According to r2SCAN, TaVO5 (space group Cmcm) has a volume of 15.9 Å³ per atom. Measurements on TaVO5 (Pnma) find a volume of 16.19 Å³/atom (diffraction).
At the PBE level, Hf2CaSnO6 (space group Amm2) (using the SnSrHf2O6 cell parameters) shows a mean distance to the nearest neighbour of 2.078 Å and a mean distance from the Ca site to its 5 nearest neighbours of 2.501 Å.
According to r2SCAN, Pt2Mo-type VNi2 (space group Immm) (-1.5% biaxial strain in the (100) plane, other dimensions held) has a mean distance to the nearest neighbour of 2.464 Å, a shortest distance from V to its first shell of neighbours of 2.465 Å and a longest distance from V to its first shell of neighbours of 2.506 Å.
According to PBEsol, Cu2O (space group Pn-3m) (+0.75% biaxial strain in the (001) plane) (remark: without LO-TO splitting) has a highest zone-center phonon frequency of 655 cm⁻¹. In the lab, unstrained Cu2O (cuprite, Pn-3m) shows a highest zone-centre phonon of 605 cm⁻¹ (single crystal, infrared reflectance with Kramers-Kronig transformation).
At the HSE06 level, anatase TiO2 shows a calculated band gap of 3.66 eV. As measured, it has a band gap of 3.2 eV (anatase, bulk value).
At the PBE level, V (space group Im-3m) shows a density of states within about 0.2 eV of the Fermi level of 1.789 states/eV per atom and a mean Fermi velocity of 3.912 10⁵ m/s.
According to r2SCAN, In3PAsSb (space group Cm) (+3% [100] uniaxial strain) has a longest distance from P to its first shell of neighbours of 2.607 Å and a mean transverse strain of -0.655 %.
According to r²SCAN+D3(BJ)-ATM, HfSiO4 (space group F-43m) has a volume of 22.9 Å³ per atom. As measured, HfSiO4 (I41/amd) has a volume of 10.73 Å³/atom (diffraction).
At the PBE level, NiAs-type CrTe (space group P63/mmc) (-1.2% biaxial strain in the (11-20) plane) shows a density of states within about 0.2 eV of the Fermi level of 0.711 states/eV per atom, a spin polarisation near the Fermi level of 38.69 % and a largest spin moment on one atom of 3.139 μB. In the lab, unstrained CrTe (NiAs type, P63/mmc) shows an ordered moment of 2.45 μB (for Cr).
According to PBEsol, ZnGa6SiN8 (space group Pm) (on the lattice of ZnIn6SiN8) has a mean distance to the nearest neighbour of 2.010 Å and a mean distance from the Ga site to its 4 nearest neighbours of 2.119 Å.
At the PBEsol level, a sheet of ZrSnTe4 shows a mean distance to the nearest neighbour of 2.888 Å, a height between the outermost atoms of 3.566 Å, a lattice constant a of 3.901 Å, a lattice constant b of 7.125 Å and a mean distance from the Te site to its 3 nearest neighbours of 2.917 Å.
At the HSE06 level, CrLaKO3 (space group C2) (+2.4% biaxial strain in (001), no Poisson relaxation) shows a calculated band gap of 2.43 eV.
At the HSE06@PBE level, a sheet of Sb2SeTe2 (+2% uniaxial strain along a shortest lattice vector) shows a calculated smallest direct gap of 1.194 eV.
According to r2SCAN, InScAl2Sb4 (space group Pmm2) has a hole mass (harmonic mean over directions) of 0.316 m_e.
At the LDA level, GaPb2SbO6 (space group P4/mmm) shows a calculated smallest direct gap of 0.445 eV.
At the rigid-ion Morse (force field) level, SrZrO3 (space group Pnma) (+2.25% biaxial strain in the (001) plane) shows a volume of 14.4 Å³ per atom. Measurements on unstrained SrZrO3 (Pnma) find a volume of 13.79 Å³/atom (diffraction).